DFT results

Within rVV10, nickel phosphorus triselenide (space group C2/m, no. 12) ((001)-plane biaxial strain: +3.6%) (remark: not the ground state) is found to have a volume of 23 Å³ per atom. Within HSE06, Cu4BaSb2 (space group Cmmm, no. 65) is found to have a formation energy of -0.3 eV per atom. niobium trialuminide (space group R-3m, no. 166) was studied in r2SCAN, where its density of states within about 0.4 eV of the Fermi level equals 0.471 states/eV per atom, its shear modulus (Hill average) equals 80.83 GPa, its Young's modulus (Hill average) equals 202.0 GPa, its highest zone-centre vibration of the computed cell equals 356.4 cm⁻¹, its Poisson's ratio (Hill average) equals 0.250 and its longitudinal speed of sound in a polycrystal equals 7.244 km/s. Nb2Se3 (space group P2_1/m, no. 11) was studied in PET-OMAD-S (machine-learned potential), where its bulk modulus equals 83 GPa. Within HSE06, Sc2S2Te (space group Immm) is found to have a volume of 25 Å³ per atom. Within r2SCAN, Al3Cu2 (space group P-3m1, no. 164) (+1.2% shear deformation between [11-20] and [0001]) is found to have a mean distance to the nearest neighbour of 2.454 Å, a shortest distance from Cu to its first shell of neighbours of 2.446 Å and a longest distance from Cu to its first shell of neighbours of 2.874 Å. InZn2PN4 (space group I-4, no. 82) was studied in PBEsol, where its bulk modulus equals 177 GPa. Within r2SCAN, In2GaP2As (space group I-4m2) (+3% biaxial strain in the (001) plane) is found to have an energy relative to the unstrained cell of 12.97 meV/atom and a mean in-plane stress, positive in tension of 2.755 GPa. ordered InSb0.75P0.25 (space group Cm, no. 8) was studied in PET-MAD-S 1.6 (machine-learned potential), where its formation energy equals -0.2 eV per atom. Within vdW-DF-cx, cuprous oxide (space group Pn-3m, no. 224) (at 2 GPa) is found to have a volume of 13 Å³ per atom. In the lab, Cu2O (Pn-3m) at ambient pressure shows a volume of 12.96 Å³/atom (diffraction). LiScNiPb (space group F-43m) was studied in PBEsol, where its formation energy equals -0.4 eV per atom. Within PBEsol, Cs6OTe2 (space group Fm-3m, no. 225) is found to have an electron effective mass of 0.30 electron masses. Al2PSb (space group R3m) (+2.25% uniaxial strain along [0001], other dimensions held) was studied in MACE-MPA-0 (machine-learned potential), where its energy relative to the unstrained cell equals 4.797 meV/atom and its uniaxial stress, positive in tension equals 2.676 GPa. thortveitite (scandium disilicate) (space group C2/m, no. 12) ((100)-plane biaxial strain: +1.5%) was studied in HSE06, where its calculated band gap equals 6.3 eV. Within RPA@r2SCAN, MgSc2HfN4 (space group P2/m) is found to have a formation energy of -1.8 eV per atom. Within LDA, ZrS2 (space group R-3m) is found to have a lowest optical phonon at the zone centre (negative if imaginary) of 158.9 cm⁻¹. Within PBEsol, Ga3Ir4Si (space group P4/mmm, no. 123) (remark: without LO-TO splitting) is found to have a highest zone-center phonon of 408 cm⁻¹. magnesium sulfide (space group P4_2/mnm, no. 136) was studied in r2SCAN, where its lattice constant a equals 6.809 Å, its lattice constant c equals 4.059 Å, its density equals 1.989 g/cm³, its mean distance to the nearest neighbour equals 2.427 Å and its shortest distance from Mg to another atom equals 2.427 Å. In experiments on MgS (cubic, Fm-3m), the density is 2.68 g/cm³ (298 K). Within vdW-DF-C09, ScPd2Si2 (space group I4/mmm) is found to have a formation energy of -0.8 eV per atom. monoclinic gallium(III) selenide was studied in PBEsol, where its bulk modulus equals 33 GPa. When Ga2Se3 (Cc) is measured, the bulk modulus is 51 GPa (powder, high-pressure X-ray diffraction). Within PBEsol, WTi5 (space group P4/mmm, no. 123) is found to have a resistivity times mean free path, ρλ (along c) of 12.39 10⁻¹⁶ Ω m². AlAg5 (space group P4/mmm, no. 123) was studied in EAM (force field), where its volume equals 17 Å³ per atom. Ga2Al2N3P (space group P3m1) (+1.6% biaxial strain in the (0001) plane) was studied in PET-OMat-S (machine-learned potential), where its volume equals 13 Å³ per atom. Zn2NiCoZr2Sc2 (space group I4mm, no. 107) (at 4 GPa) was studied in PBEsol (remark: without LO-TO splitting), where its highest zone-center phonon equals 271 cm⁻¹. LiCsSe (space group P4/nmm, no. 129) was studied in PET-OMat-S+D3(BJ) (machine-learned potential), where its lowest optical phonon at the zone centre (negative if imaginary) equals 61.64 cm⁻¹. Within HSE06, half-Heusler SnRhNb (+1.5% [111] uniaxial strain, lateral dimensions fixed) is found to have a calculated smallest direct gap of 1.495 eV. Within PBEsol, B2CS (space group I-42d, no. 122) (remark: without LO-TO splitting) is found to have a highest zone-center phonon of 1019 cm⁻¹. SnYRbBr6 (space group P312, no. 149) (in the unit cell of RbScSnBr6) was studied in HSE06, where its calculated band gap equals 4.3 eV. CdI2-type silicon disulfide ((0001)-plane biaxial strain: +1.5%) was studied in LDA, where its calculated smallest direct gap equals 1.809 eV. AuPd3 (space group I4/mmm, no. 139) (at 4 GPa) was studied in EAM (force field), where its volume equals 15 Å³ per atom. Ru2Mo2VTi3N4 (space group C2, no. 5) was studied in PET-MAD-S 1.6 (machine-learned potential), where its transverse speed of sound in a polycrystal equals 3.499 km/s and its elastic Debye temperature equals 515.0 K. AlLiRb2F6 (space group Fm-3m, no. 225) was studied in PET-OMat-S (machine-learned potential), where its volume equals 14 Å³ per atom.